alpha-Sn (Fd-3m), +1.5% biaxial strain in the (001) plane, other dimensions held
functional: PBEsol
remark: without LO-TO splitting
highest-frequency Γ mode without LO–TO splitting: 175 1/cm
experiment: Sn (diamond cubic (alpha-Sn), Fd-3m): highest zone-centre phonon 198 cm⁻¹ (film, 300 K, Raman spectroscopy)

C4PbSi3 (Amm2, no. 38)
functional: GFN1-xTB (tight binding)
remark: without LO-TO splitting
highest-frequency Γ mode without LO–TO splitting: 812 1/cm

In2SeS, sheet
functional: r²SCAN
remark: without LO-TO splitting
highest-frequency Γ mode without LO–TO splitting: 291 1/cm

Ge5Si3 (P3m1, no. 156), under uniaxial strain of +2.4% in the [1-100] direction
functional: Tersoff (force field)
remark: without LO-TO splitting
highest-frequency Γ mode without LO–TO splitting: 493 1/cm

hexagonal close-packed Rh
functional: PET-OMAD-S (machine-learned potential)
remark: without LO-TO splitting
highest-frequency Γ mode without LO–TO splitting: 244 1/cm

altaite (PbTe)
functional: PET-MAD-S 1.6 (machine-learned potential)
remark: without LO-TO splitting
highest-frequency Γ mode without LO–TO splitting: 35 1/cm
experiment: highest zone-centre phonon 31.46 cm⁻¹ (rocksalt, 296 K, inelastic neutron scattering)

NbP (I41md, no. 109)
functional: RPBE
remark: without LO-TO splitting
highest-frequency Γ mode without LO–TO splitting: 379 1/cm
experiment: highest zone-centre phonon 389.2 cm⁻¹ (non-centrosymmetric body-centred tetragonal (NbAs type), single crystal, 300 K, polarized micro-Raman)

GaGeSbSe4 (I-4m2, no. 119)
functional: MACE-MPA-0 (machine-learned potential)
remark: without LO-TO splitting
highest-frequency Γ mode without LO–TO splitting: 149 1/cm

Fe3Co4PtNi4 (Pmm2)
functional: SevenNet-0 (machine-learned potential)
remark: without LO-TO splitting
highest-frequency Γ mode without LO–TO splitting: 249 1/cm

Zn2SSe (P-4m2), +1.6% biaxial strain in the (110) plane
functional: PET-OMat-S+D3(BJ) (machine-learned potential)
remark: without LO-TO splitting
highest-frequency Γ mode without LO–TO splitting: 283 1/cm

Ga4N3P (P-43m, no. 215)
functional: r²SCAN
remark: without LO-TO splitting
highest-frequency Γ mode without LO–TO splitting: 566 1/cm

Ga2PSb (P-4m2, no. 115), in the unit cell of In2PSb
functional: PBE
remark: without LO-TO splitting
highest-frequency Γ mode without LO–TO splitting: 231 1/cm